Calculated properties

compound  space group  case  theory  result  observed
W2GeSi3  Amm2  (001)-plane biaxial strain: -0.8%  PET-OMat-S (machine-learned potential)  E_strained − E_unstrained 2.510 meV atom⁻¹; ⟨σ_∥⟩ (tension positive) -3.669 GPa  -
ZnMgO2  R3m  (0001)-plane biaxial strain: +1.6%  DFT-PBE  computed lowest direct bandgap 1.476 eV  ZnMgO2 (alloy, P63mc): band gap 4.5 eV (film)
In3GaTe4  -  sheet, +1.5% biaxial strain in its plane  DFT-HSE06  ionization potential 5.72 eV  -
TaAgS3  R3c  -  PET-OMAD-S+D3(BJ) (machine-learned potential)  cell volume per atom 18.9 Å³/atom  TaAgS3 (Cmc21): volume 18.39 Å³/atom (diffraction)